Calculated properties

At the DFT-r2SCAN level, β-Cu2V2O7 in C2/c shows a thermal expansion coefficient along the a axis at room temperature of 2.3 10⁻⁶/K, an axial thermal expansivity (1/b)(db/dT) at room temperature of 11.8 10⁻⁶/K and a linear thermal expansion coefficient along the c axis at room temperature of -6.1 10⁻⁶/K. As measured, Cu2V2O7 (C2/c) has a linear thermal expansion coefficient of -3.7 10⁻⁶/K (295 to 723 K, high-temperature X-ray diffraction) and a linear thermal expansion coefficient of -9.51 10⁻⁶/K (along c, 295 to 673 K, high-temperature X-ray diffraction). At the DFT-r2SCAN level, CaGe2O5 in Pbam shows a thermal expansion coefficient along the a axis at room temperature of 11.2 10⁻⁶/K, an axial thermal expansivity (1/b)(db/dT) at room temperature of 2.9 10⁻⁶/K and a linear thermal expansion coefficient along the c axis at room temperature of 7.0 10⁻⁶/K. At the DFT-r2SCAN level, Sc<sub>5</sub>Ti<sub>3</sub>N<sub>8</sub> in R-3m shows a thermal expansion coefficient along the a axis at room temperature of 7.8 10⁻⁶/K, an axial thermal expansivity (1/b)(db/dT) at room temperature of 7.8 10⁻⁶/K and a linear thermal expansion coefficient along the c axis at room temperature of 7.2 10⁻⁶/K. At the DFT-r2SCAN level, ZrMoP in P-62m shows a thermal expansion coefficient along the a axis at room temperature of 5.0 10⁻⁶/K, an axial thermal expansivity (1/b)(db/dT) at room temperature of 5.0 10⁻⁶/K and a linear thermal expansion coefficient along the c axis at room temperature of 10.4 10⁻⁶/K. According to DFT-r2SCAN, SrCu<sub>2</sub>O<sub>3</sub> in Cmmm has a thermal expansion coefficient along the a axis at room temperature of 8.8 10⁻⁶/K, an axial thermal expansivity (1/b)(db/dT) at room temperature of 2.3 10⁻⁶/K and a linear thermal expansion coefficient along the c axis at room temperature of 23.0 10⁻⁶/K. According to DFT-r2SCAN, Pd<sub>2</sub>B in Pnnm has a thermal expansion coefficient along the a axis at room temperature of 14.2 10⁻⁶/K, an axial thermal expansivity (1/b)(db/dT) at room temperature of 9.0 10⁻⁶/K and a linear thermal expansion coefficient along the c axis at room temperature of 5.3 10⁻⁶/K. According to DFT-r2SCAN, ZnWO4 in P2/c has a thermal expansion coefficient along the a axis at room temperature of 9.9 10⁻⁶/K, an axial thermal expansivity (1/b)(db/dT) at room temperature of 10.7 10⁻⁶/K and a linear thermal expansion coefficient along the c axis at room temperature of 5.6 10⁻⁶/K. As measured, it has a linear thermal expansion coefficient of 8 10⁻⁶/K (powder, along a, 300 K, synchrotron and neutron diffraction). According to DFT-r2SCAN, fct FePt has a thermal expansion coefficient along the a axis at room temperature of 17.6 10⁻⁶/K, an axial thermal expansivity (1/b)(db/dT) at room temperature of 17.6 10⁻⁶/K and a linear thermal expansion coefficient along the c axis at room temperature of -0.5 10⁻⁶/K. At the DFT-r2SCAN level, ordered Sc<sub>0.125</sub>Al<sub>0.875</sub>N in Cm shows a thermal expansion coefficient along the a axis at room temperature of 2.5 10⁻⁶/K, an axial thermal expansivity (1/b)(db/dT) at room temperature of 3.3 10⁻⁶/K and a linear thermal expansion coefficient along the c axis at room temperature of 3.1 10⁻⁶/K. According to DFT-r2SCAN, Pd4Se in P-421c has a thermal expansion coefficient along the a axis at room temperature of 13.6 10⁻⁶/K, an axial thermal expansivity (1/b)(db/dT) at room temperature of 13.6 10⁻⁶/K and a linear thermal expansion coefficient along the c axis at room temperature of 16.5 10⁻⁶/K. According to DFT-r2SCAN, stannite Cu<sub>2</sub>CdSnS<sub>4</sub> in I-42m has a thermal expansion coefficient along the a axis at room temperature of 10.9 10⁻⁶/K, an axial thermal expansivity (1/b)(db/dT) at room temperature of 10.9 10⁻⁶/K and a linear thermal expansion coefficient along the c axis at room temperature of 6.7 10⁻⁶/K. At the r2SCAN+rVV10 level, 2H-WS<sub>2</sub> in P6<sub>3</sub>/mmc shows a thermal expansion coefficient along the a axis at room temperature of 5.6 10⁻⁶/K, an axial thermal expansivity (1/b)(db/dT) at room temperature of 5.6 10⁻⁶/K and a linear thermal expansion coefficient along the c axis at room temperature of 9.5 10⁻⁶/K. At the DFT-r2SCAN level, α-WB in I41/amd shows a thermal expansion coefficient along the a axis at room temperature of 6.0 10⁻⁶/K, an axial thermal expansivity (1/b)(db/dT) at room temperature of 6.0 10⁻⁶/K and a linear thermal expansion coefficient along the c axis at room temperature of 4.3 10⁻⁶/K. Measurements on it find a linear thermal expansion coefficient of 6.9 10⁻⁶/K (293 to 2478 K, approximate) and a linear thermal expansion coefficient of 6.9 10⁻⁶/K (ceramic). According to DFT-r2SCAN, ZrAl<sub>8</sub>C<sub>7</sub> in R-3m has a thermal expansion coefficient along the a axis at room temperature of 4.9 10⁻⁶/K, an axial thermal expansivity (1/b)(db/dT) at room temperature of 4.9 10⁻⁶/K and a linear thermal expansion coefficient along the c axis at room temperature of 7.9 10⁻⁶/K. According to DFT-r2SCAN, Gd<sub>5</sub>Ru<sub>2</sub>O<sub>12</sub> in C2/m has a thermal expansion coefficient along the a axis at room temperature of 5.8 10⁻⁶/K, an axial thermal expansivity (1/b)(db/dT) at room temperature of 8.4 10⁻⁶/K and a linear thermal expansion coefficient along the c axis at room temperature of 5.1 10⁻⁶/K. At the DFT-r2SCAN level, AgInSe<sub>2</sub> in R-3m shows a thermal expansion coefficient along the a axis at room temperature of 17.4 10⁻⁶/K, an axial thermal expansivity (1/b)(db/dT) at room temperature of 17.4 10⁻⁶/K and a linear thermal expansion coefficient along the c axis at room temperature of 34.0 10⁻⁶/K. Experiment gives AgInSe2 (I-42d) a linear thermal expansion coefficient of 1.9 10⁻⁶/K (300 K). Experiment gives AgInSe2 (chalcopyrite, I-42d) a linear thermal expansion coefficient of 4.73 10⁻⁶/K (along c, 301 K, X-ray powder diffraction).